| compound | symmetry | case | measured | method | remark | formation energy [eV per atom] |
|---|---|---|---|---|---|---|
| Mn2TeSe | R-3m | - | - | PBEsol | doubtful | -0.1 |
| FeAu7 | Im-3m | - | - | r2SCAN | - | 0.1 |
| Ti3Zn | Pmm2 | - | - | PBE | - | 0.0 |
| MgCoTe2 | P-4m2 | - | - | r2SCAN | not the ground state; doubtful: it includes the strain energy of another functional's geometry | -0.4 |
| Ba3ZrTi2O9 | P4mm | - | - | MACE-MPA-0 (machine-learned potential) | - | -3.3 |
| Hf5As5O2 | C2/m | - | - | AM05 | - | -1.4 |
| MnNiCl4 | P4/nbm | - | - | PBEsol | - | -0.6 |
| Li2HgPb | P63/mmc | - | - | r2SCAN | - | -0.3 |
| PbNbO3 | I4/m | - | - | PBEsol | - | -2.0 |
| ilmenite-type LN | - | - | LiNbO3 (rhombohedral, R3c): formation enthalpy = -1342 kJ/mol, or -2.782 eV/atom (powder, 298 K, oxide melt solution calorimetry with thermochemical cycle) | LDA | - | -2.9 |
| MgMn6Ga3As3 | P-6m2 | - | - | PBEsol | doubtful: it includes the strain energy of another functional's geometry | -0.2 |
| SnMoS4 | Imma | - | - | PBE | doubtful: it includes the strain energy of another functional's geometry | -0.4 |
| ScTaPd2Sn2 | R3m | - | - | r2SCAN | doubtful: it includes the strain energy of another functional's geometry | -0.6 |
| YInAlN3 | C2/m | - | - | PET-OMat-S+D3(BJ) (machine-learned potential) | - | -0.9 |
| Mo2SeTe3 | P3m1 | - | - | r2SCAN | doubtful: it includes the strain energy of another functional's geometry | -0.4 |
| HfTiSbP | P-6m2 | P3m1 order with 5% unlike pairs | - | PBE | - | -0.9 |
| Li4WO4 | I4/m | - | - | PBEsol | - | -2.0 |
| Mg2ZrGeO6 | R3 | - | - | r2SCAN | doubtful: it includes the strain energy of another functional's geometry | -2.9 |
| CuGeO2 | P4/nmm | - | - | MACE-MPA-0 (machine-learned potential) | doubtful: it includes the strain energy of another functional's geometry | -0.9 |
| TiPt2Se6 | P-3m1 | - | - | rev-vdW-DF2 | doubtful: it includes the strain energy of another functional's geometry | -0.6 |
| Hg3ZnSe4 | P3m1 | - | - | WC | - | -0.3 |
| ErNiGe3 | Cmmm | - | - | PBE | - | -0.6 |
| zinc aluminum selenide | Ama2 | - | - | PET-OMAD-S (machine-learned potential) | - | -0.8 |
| Ti3AlSi | Pm-3m | - | - | PBEsol | - | 0.1 |